Calculated properties

G0W0 with spin-orbit coupling run on ScSb3Te6 in P21/m finished: calculated band gap Eg = 0.50 eV
DFT (r2SCAN) run on NaTl-type LiCd in Fd-3m, (110)-oriented surface finished: work function = 3.80 eV
DFT (r2SCAN) run on La2Ir7 in R-3m finished: total magnetic moment per atom = 0.00 μB per atom
hybrid DFT (HSE06) run on cubic spinel CdIn2O4 finished: calculated Eg (direct) = 2.65 eV
DFT (r2SCAN) run on SmScO3 in Ibca finished: volume per atom = 14.1 Å^3/atom [measured: SmScO3 (Pnma): volume = 12.70 Å³/atom (diffraction)]
DFT (r2SCAN) run on Ca3IrO6 in R-3 finished: formation energy from the elements = -2.36 eV atom⁻¹
r2SCAN+U run on KNiIO6 in P312, (11-22) surface, no spin finished: ionisation energy = 5.49 eV
r2SCAN+rVV10 run on KNdTe4 in P4/nbm (remark: 4f moments left out) finished: total magnetic moment per atom = 0.00 μB per atom